First-principles data

When NiAuCuAl in F-43m, no. 216 is calculated with DFT-PBE, the heat of formation is -0.23 eV/atom. When La2FeZrS6 in Fm-3m, no. 225 is calculated with SevenNet-0 (machine-learned potential), the heat of formation is -1.38 eV/atom. When AuSbS2 in R3m, no. 160 is calculated with DFT-PBEsol, the heat of formation is -0.01 eV/atom. We ran DFT-PBEsol on InScO3 in R3c, no. 161 and found that its heat of formation is -2.60 eV/atom. When 2H-WS2 in P63/mmc is calculated with vdW-DF-cx, the heat of formation is -1.03 eV/atom. Experimentally, it has a formation enthalpy of -259.4 kJ/mol (C7, 298.15 K). We ran DFT-PBEsol on antiperovskite La3InN and found that its heat of formation is -0.94 eV/atom. We ran PET-OMat-S (machine-learned potential) on Pt5InPb in P4/mmm, no. 123 and found that its heat of formation is -0.21 eV/atom. We ran MACE-MPA-0 (machine-learned potential) on ordered Sc0.6In0.4N in C2/m, no. 12 and found that its heat of formation is -1.05 eV/atom. When Co2PdSi6 in P-3m1, no. 164 is calculated with DFT-PBE, the heat of formation is -0.38 eV/atom. We ran DFT-PBEsol on IrNi4Si10 in Immm (remark: doubtful: it includes the strain energy of another functional's geometry) and found that its heat of formation is -0.49 eV/atom. When Na2Co2C3O9 in Amm2, no. 38 is calculated with PBE+U, the heat of formation is -1.76 eV/atom. We ran DFT-PBE on ReRu2Si in Fm-3m, no. 225 and found that its heat of formation is 0.15 eV/atom. We ran DFT-PBE on AgInSn in P3m1, no. 156 and found that its heat of formation is 0.05 eV/atom. We ran DFT-PBEsol on TaWC2 in Pmm2, no. 25 (remark: doubtful: it includes the strain energy of another functional's geometry) and found that its heat of formation is -0.22 eV/atom. We ran LAK on Hf2MoN3 in P-3m1, no. 164 (remark: doubtful: it includes the strain energy of another functional's geometry) and found that its heat of formation is -1.24 eV/atom. We ran vdW-DF-C09 on ScTe2Bi3Se in R3m (remark: doubtful: it includes the strain energy of another functional's geometry) and found that its heat of formation is -0.31 eV/atom. When Cu2NiSn in Amm2, no. 38 is calculated with PET-OMat-S (machine-learned potential), the heat of formation is -0.06 eV/atom. As measured, Cu2NiSn (alloy, Fm-3m) has a formation enthalpy of -56.39 kJ/mol (298 K, tin solution drop calorimetry). When PbSrZr2O6 in P4mm, no. 99 is calculated with DFT-PBE, the heat of formation is -2.88 eV/atom. When CsLaTi2S6 in P-6m2 is calculated with SevenNet-l3i5 (machine-learned potential), the heat of formation is -1.40 eV/atom. When calcium fluoride (CaF2) in P4/mmm, no. 123 is calculated with DFT-PBE, the heat of formation is -3.66 eV/atom. In the lab, CaF2 (Fm-3m) shows a formation enthalpy of -290.3 kcal/mol, or -4.196 eV/atom. When CdZn2Ga2O6 in R3m, no. 160 is calculated with DFT-PBEsol (remark: doubtful: it includes the strain energy of another functional's geometry), the heat of formation is -1.55 eV/atom. When KAuRe2O8 in I-4, no. 82 is calculated with revPBE (remark: doubtful: it includes the strain energy of another functional's geometry), the heat of formation is -1.26 eV/atom. We ran SevenNet-l3i5 (machine-learned potential) on PrSmO3 in P2/m, no. 10 and found that its heat of formation is -3.35 eV/atom. We ran MACE-MPA-0 (machine-learned potential) on CaSrPt2O6 in P-6m2 and found that its heat of formation is -1.51 eV/atom. We ran PET-OMat-S+D3(BJ) (machine-learned potential) on Ga4Te2SeS in P3m1 and found that its heat of formation is -0.42 eV/atom. We ran DFT-PBE on RuPdTiSi6 in P3m1, no. 156 (remark: doubtful: it includes the strain energy of another functional's geometry) and found that its heat of formation is -0.25 eV/atom. We ran DFT-PBEsol on HgB2ZrO6 in R-3, no. 148 (remark: doubtful: it includes the strain energy of another functional's geometry) and found that its heat of formation is -2.34 eV/atom. When TaWTe4 in P-6m2 is calculated with rev-vdW-DF2, the heat of formation is -0.17 eV/atom. When SnSSe in R3m, no. 160 is calculated with DFT-PBE (remark: doubtful: it includes the strain energy of another functional's geometry), the heat of formation is -0.03 eV/atom. When magnesium diselenite (MgSe2O5) in C2/c, no. 15 is calculated with SevenNet-l3i5 (machine-learned potential), the heat of formation is -1.31 eV/atom. When WReTe4 in P21/m is calculated with rev-vdW-DF2, the heat of formation is -0.01 eV/atom. We ran DFT-PBEsol on SnCdSeTe in Pmm2 and found that its heat of formation is -0.34 eV/atom.